Computed values

Compound	Space group	System	observed	Functional	Cell volume per atom [Å³ per atom]
Ga2Al3P5	I-4m2	-	-	MACE-MPA-0 (machine-learned potential)	21
α-Ga2O3	-	at 6 GPa	Ga2O3 (C2/m) at ambient pressure: volume 10.44 Å³/atom (273 K, diffraction)	GFN1-xTB (tight binding)	10
ZrCrMnOs	I-4m2	-	-	PET-OMat-S (machine-learned potential)	15
PbGe11	P3m1	-	-	RPBE	27